Computed values

orthorhombic Ge3MoN4 in Pmc21 was studied in r²SCAN, where its formation energy equals -0.24 eV/atom. Within r²SCAN, trigonal AlMn4Ti4 in P3m1 is found to have a formation energy of -0.18 eV/atom. tetragonal SiTi3 in P42/n was studied in r²SCAN, where its formation energy equals -0.53 eV/atom. Within r²SCAN, Sc2Ga3N5 in Cmc21 is found to have a formation energy of -1.11 eV/atom. orthorhombic BCo2Fe in Cmcm was studied in r²SCAN, where its formation energy equals -0.19 eV/atom. cubic Fe2Nb in Fd-3m was studied in r²SCAN, where its formation energy equals -0.02 eV/atom. Measurements on Fe2Nb (C14 Laves (MgZn2 type), P63/mmc) find a formation enthalpy of -40.8 kJ/mol (drop solution calorimetry). SrTi2H6 in Cm was studied in r²SCAN, where its formation energy equals -0.53 eV/atom. Within r²SCAN+rVV10, tetragonal PtSe in P42/mmc is found to have a formation energy of -0.33 eV/atom. Within r²SCAN, rhombohedral O2ScY in R-3m is found to have a formation energy of -3.04 eV/atom. hexagonal FeNa2O7Rh3 in P63/mmc was studied in r²SCAN+U, where its formation energy equals -1.37 eV/atom. Within r²SCAN+rVV10, orthorhombic STe2Y2 in Immm is found to have a formation energy of -1.86 eV/atom. Within r²SCAN, monoclinic OSnSr in C2/m is found to have a formation energy of -1.92 eV/atom. rhombohedral Al2MgO6Si in R-3m was studied in r²SCAN, where its formation energy equals -2.89 eV/atom. Within r²SCAN, orthorhombic HfSn3Ta2 in Fmmm is found to have a formation energy of -0.11 eV/atom. Within GGA-PBEsol, monoclinic Cu3S5Ti2Tl in P21/m is found to have a formation energy of -0.77 eV/atom. Within r²SCAN+rVV10, monoclinic Nb2Te5 in P2/m is found to have a formation energy of -0.44 eV/atom.